Simulation summary

Calculations on Mg₂CdHg₂Te₅ in #160 with GGA-PBEsol yield a formation energy of -0.46 eV atom⁻¹.
Calculations on MgPbSn₂Te₄ in #10 with r2SCAN0+SOC yield a calculated smallest valence-to-conduction band gap at the same k-point of 0.623 eV.
With HSE, we obtain for BeZn₂Te₃ in #44 a calculated VBM–CBM gap of 2.81 eV.
Calculations on Y₃Zn₂Ga in #123 with rev-vdW-DF2 (remark: doubtful: it includes the strain energy of another functional's geometry) yield a formation energy of -0.48 eV atom⁻¹.
With GGA-PBEsol, we obtain for Ag₃AlGa₂O₆ in #12 (on the lattice of Na3AlGa2O6) an avg. NN distance rNN of 2.040 Å and an average distance from the Ag site to its 6 nearest neighbors of 2.411 Å.
Calculations on GePb₂Si₂C₄Sn in #1 with PET-OMAD-S (machine-learned potential) yield a Voigt–Reuss–Hill shear modulus of 71.11 GPa, a Young's modulus (Voigt–Reuss–Hill average) of 177.6 GPa, a highest Gamma-point phonon wavenumber of the calculated cell of 726.1 cm^-1, an energy relative to the composition-weighted average of GeSi₄C₄Sn and GePb₄C₄Sn in their I-4 forms of 31.54 meV/atom, a Poisson's ratio νH in the Hill approximation of 0.248 and a polycrystalline longitudinal elastic wave velocity vl of 5.380 km/s.
Calculations on Rb₄AuI₃ in #65 (at 6 GPa) with HSE yield a calculated smallest valence-to-conduction band gap at the same k-point of 4.044 eV.
With GGA-PBEsol, we obtain for K₃LuBr₆ in #12 (on the lattice of K3LaBr6) a wavenumber of the lowest-lying optical phonon at the Brillouin zone centre (negative if imaginary) of 14.63 cm^-1, a relative permittivity εr (electronic contribution, averaged over directions) of 2.733 and a long-wavelength index of refraction (isotropic average) of 1.653.
With HSE, we obtain for AgTeO₃ in #11 a wavenumber of the lowest-lying optical phonon at the Brillouin zone centre (negative if imaginary) of 23.67 cm^-1.
In the lab, unstrained TiO2 (anatase, I41/amd) shows a smallest direct gap of 3.98 eV (experiment quoted from earlier work). With HSE, we obtain for bronze-phase TiO₂ (+1% uniaxial strain along [010], other dimensions held) a calculated smallest valence-to-conduction band gap at the same k-point of 4.531 eV.
With MACE-MPA-0 (machine-learned potential), we obtain for YNiAl5 in P4/mmm a Voigt–Reuss–Hill shear modulus of 75.61 GPa, a Young's modulus (Voigt–Reuss–Hill average) of 180.8 GPa, a C11 of 196.7 GPa, a C12 of 37.19 GPa, a C13 of 51.70 GPa and a C33 of 220.8 GPa.
Calculations on Ga₅Sb₃Se₃ in #25 with r²SCAN (remark: doubtful) yield an effective mass of electrons of 0.19 mₑ.